Crystal	Space group	Case	Theory	Result	experiment
orthorhombic Mn₃Sr₄O₁₀	Cmce	-	r²SCAN+U	volume 12.6 Å^3/atom	volume 12.58 Å³/atom (293 K, diffraction)
(101)-oriented orthorhombic Cu₃PdLa₂ surface	Pmma	-	r²SCAN	surface energy σ 0.98 J m⁻²	-
cubic TiSrO₃	Pm3̄m	Fᵢ defect	the study of a defect (r²SCAN, against HSE06's band edges)	defect formation energy at mid-gap under the most favorable growth conditions 2.61 eV; interstitial formation energy at mid-gap (elemental reference) -0.65 eV	-
stannite ZnCu₂SiSe₄	-	-	r²SCAN+rVV10	calculated bandgap 0.82 eV	ZnCu2SiSe4 (wurtz-stannite, Pmn21): band gap 2.2 eV (indirect, E parallel to c, extrapolated to 0 K)
smithsonite (ZnCO3)	R-3c	-	HSE	calculated bandgap 5.80 eV	-
(101)-oriented monoclinic Sc₅O₇ surface	C2/m	-	r²SCAN+rVV10	surface energy σ 1.50 J m⁻²	-
orthorhombic AuK₂Sb	Cmcm	-	G₀W₀@r²SCAN (with r²SCAN's spin-orbit coupling added)	calculated minimum direct band gap (G0W0+SOC) 1.87 eV; lowest direct bandgap relative to the fundamental bandgap (one-shot GW with spin-orbit interaction) 0.13 eV	-
orthorhombic Sc₄CP₂	Pbam	-	r²SCAN	ρ 3.36 g/cc; energy above the lowest-energy combination of other phases 13 meV/atom; cohesive energy 5.58 eV atom⁻¹; density of states at the Fermi level 0.58 per eV per atom	-
YGaI	P-3m1	-	rev-vdW-DF2	magnetic moment per atom 0.00 μB per atom	-
(110)-oriented monoclinic Zr₈C₃N₂ surface	C2/m	-	r²SCAN	surface energy σ 2.16 J m⁻²	-
monoclinic In₂Ag₂Te₃S	C2	-	HSE06+D3	calculated minimum vertical gap between the valence and conduction bands 1.18 eV; calculated band gap including spin-orbit coupling 1.02 eV; ρ 5.98 g/cc; energy above the lowest-energy combination of other phases 25 meV/atom	-
tetragonal Mn₅B₃	I4/mcm	-	r²SCAN	volume 9.1 Å^3/atom	-